orthorhombic Mg1 O2 Zn1 (space group No. 26), under +1.5% shear between [001] and [100]; HSE06@PBE; calculated VBM–CBM gap 3.86 eV [experiment: Mg1 O2 Zn1 (alloy, P63mc): band gap 4.5 eV (film)]
tetragonal Cl5 Na3 Zn1 (space group No. 140); PBEsol; calculated VBM–CBM gap 3.58 eV
orthorhombic Hf1 O8 Ti1 Zr2 (space group No. 21), (001) plane strained biaxially by +3.6%; HSEsol; calculated VBM–CBM gap 4.55 eV
tetragonal Hf1 O4 Zr1 (space group No. 119); HSE06; calculated VBM–CBM gap 5.67 eV